DFT results

Within ensemble Monte Carlo (on r2SCAN's valleys corrected by HSE06), Zn4BeS5 [I-4m2, tetragonal] is found to have a fall of the electrons' velocity between the field of its maximum and twice that field of 20 %, a maximum drift velocity of electrons of 1.74 10⁷ cm/s, a field at which electrons reach 90% of their maximum velocity of 70 kV/cm, an electron mobility along the field by Monte Carlo of 430 cm²/(V s), a field at the electrons' peak velocity of 100 kV/cm and a mean energy of electrons at 100 kV/cm of 0.240 eV. TiIr3Al2 [P4/mmm, tetragonal] was studied in r²SCAN, where its density equals 13.48 g/cm³, its energy above competing phases equals 32 meV/atom, its cohesive energy equals 6.57 eV/atom and its states at Fermi level equals 0.31 per eV per atom. SnO [Cmcm, orthorhombic] was studied in HSE, where its computed least direct gap equals 1.99 eV. When SnO (P4/nmm) is measured, the smallest direct gap is 2.5 eV. Er3GaS6 [Cmc2_1, orthorhombic] was studied in HSE (remark: 4f levels left out), where its computed band gap equals 3.05 eV. In the lab, it shows a band gap of 3.08 eV (powder, optical absorption edge).